With MACE-MPA-0 (machine-learned potential), we obtain for Ba3Ti2SnO9 in Amm2 a heat of formation of -2.92 eV per atom. Calculations on orthorhombic CdTiO2Cl2 in No. 25 with LDA (remark: doubtful: it includes the strain energy of another functional's geometry) yield a heat of formation of -2.08 eV per atom. With PW91, we obtain for GeTiN2 in R-3m (remark: doubtful: it includes the strain energy of another functional's geometry) a heat of formation of -0.50 eV per atom. Measurements on LuS (Fm-3m) find a formation enthalpy of -416.6 kJ/mol, or -2.159 eV/atom (powder, 298 K, Knudsen effusion mass spectrometry with Gibbs-Duhem integration). Calculations on hexagonal LuS (lutetium monosulfide) in No. 194 with PET-OMAD-S (machine-learned potential) yield a heat of formation of -1.81 eV per atom. With PBEsol, we obtain for cubic Tl2SeBr6 in No. 225 a heat of formation of -0.62 eV per atom. With PBE, we obtain for tetragonal DyV4Al8 in No. 139 a heat of formation of -0.26 eV per atom. With PET-OMat-S (machine-learned potential), we obtain for Ni2GeSi in P21/m a heat of formation of -0.38 eV per atom. With PBE, we obtain for orthorhombic LiPd4Au2Cd in No. 47 (remark: doubtful: it includes the strain energy of another functional's geometry) a heat of formation of -0.19 eV per atom. With PBEsol, we obtain for MoRu2Ni in P-6m2 a heat of formation of 0.13 eV per atom. Calculations on monoclinic SnGe8Si in No. 8 with PBEsol+D3(BJ) yield a heat of formation of 0.03 eV per atom. Calculations on Hf3P2S3 in P-62m with PET-OMAD-S (machine-learned potential) yield a heat of formation of -1.20 eV per atom. With PBE+D3(BJ), we obtain for trigonal NbWS3Te in No. 156 a heat of formation of -0.84 eV per atom. Experimentally, Mg2Cu (orthorhombic, Fddd) has a formation enthalpy of -29.5 kJ/mol (298 K). With LDA, we obtain for hexagonal Mg2Cu in No. 180 (remark: doubtful: it includes the strain energy of another functional's geometry) a heat of formation of -0.09 eV per atom. With PBE+U, we obtain for tetragonal CsRb3Cr2F12 in No. 115 a heat of formation of -2.98 eV per atom. With PET-MAD-S 1.6 (machine-learned potential), we obtain for tetragonal In5AlP6 in No. 115 a heat of formation of -0.42 eV per atom. Calculations on tetragonal InVSi2S2 in No. 99 with SevenNet-l3i5 (machine-learned potential) (remark: doubtful: it relaxed to a cell whose proportions differ from the given one's by over 8%) yield a heat of formation of -0.21 eV per atom.